DFT results

We ran r2SCAN on tetragonal Pr2GeS in P4/mmm, no. 123 and found that its ρ is 5.99 g cm⁻³, its formation energy with respect to competing phases is -15 meV/atom and its Fermi-level density of states is 0.20 per eV per atom.

We ran r2SCAN on AcPtAl in Pnma and found that its shear elastic modulus is 19 GPa and its elastic modulus (E) is 53 GPa.

We ran r2SCAN on hexagonal Mg4Al3 in P6/mmm, no. 191 and found that its ΔH_f is 0.02 eV atom⁻¹.

When monoclinic Ga4V2O9 in C2/m, no. 12 (gap: HSE06, wavelength: 589, thickness: 500) is calculated with an independent-particle absorption spectrum (r2SCAN+U, shifted to HSE06's gap), the computed absorption onset offset E_onset − E_g is 0.03 eV, the RI at 589 nm is 1.96 and the double refraction for 589 nm light is 0.061.

We ran r2SCAN on a neutral O vacancy defect in monoclinic sodium cuprate(III) in C2/m, no. 12 and found that its vacancy-induced change in total magnetic moment is 0.00 μ_B.

We ran r2SCAN on the (111) surface of MnSn2 in I4/mcm and found that its E_surf is 0.82 J m⁻².

When ErBiTe3 in R3m is calculated with HSE06 (remark: 4f levels left out), the computed lowest direct bandgap is 1.43 eV.

We ran r2SCAN on cubic Mn3Co4Ge in Im-3m, no. 229 (elements: metals) and found that its lowest antisite pair formation energy is -0.06 eV.

We ran G0W0 from r2SCAN on tetragonal thallium tetracyanoborate in I4_1/a, no. 88 (gap: G0W0, wavelength: 589, thickness: 500) and found that its computed G0W0 band gap used for the scissor correction of the spectrum is 8.04 eV.

When orthorhombic Na3SrTa4O12 in Amm2, no. 38 is calculated with r2SCAN, the atomic volume is 12.2 A^3/atom.

When the (01-15) surface of SrSc2O in R-3m is calculated with r2SCAN (remark: perhaps lowered by a distortion), the E_surf is 0.51 J m⁻².

We ran r2SCAN+U on triclinic Ca16Mo15SiO48 in P-1, no. 2 and found that its max. atomic moment is 1.07 μ_B, its μ_0M_s is 0.02 T and its magnetic energy difference ΔE = E_other − E_FM (lowest-energy other order) is -25 meV per magnetic atom.

We ran r2SCAN on hexagonal Hf5NiSb3 in P6_3/mcm, no. 193 and found that its elongation of the Wulff polyhedron is 1.22, its flatness of the equilibrium crystal habit is 1, its Wulff area fraction of the main facet family is 59 %, its weighted surface energy of the Wulff shape is 1.257 J m⁻², its 5 nm particle formation energy is -0.377 eV atom⁻¹ and its sphericity of the Wulff shape is 0.92.

When orthorhombic Pr3GaO6 in Cmc2_1, no. 36 is calculated with r2SCAN, the ρ is 6.38 g cm⁻³ and the formation energy with respect to competing phases is -18 meV/atom.

We ran r2SCAN on Ag2In3 in P-3m1 and found that its atomic volume is 22.9 A^3/atom.

Measurements on BaF2 (Fm-3m) find a volume of 19.86 Å³/atom (diffraction). When BaF2 in P63/mmc is calculated with r2SCAN, the atomic volume is 16.8 A^3/atom.